1. cubic Ba₂YTaO₆ (Fm3̄m): DFT (r2SCAN) high-frequency dielectric constant ε∞ (r2SCAN) 4.26
2. alpha-BeSO₄: DFT (r2SCAN) atomic volume 11.6 Å³ per atom [observed: volume = 11.59 Å³/atom (diffraction)]
3. Ge(111) surface with 2/3 ML H and 1/3 ML SH at a strain of +1%: VASP (PBE) grafting energy (ΔE_graft) -0.112 eV per site, ionization potential (IP) 4.71 eV, electron affinity 4.70 eV
4. rhombohedral GaSnO₃Cl (R3̄): r2SCAN+rVV10 enthalpy of formation -1.77 eV atom⁻¹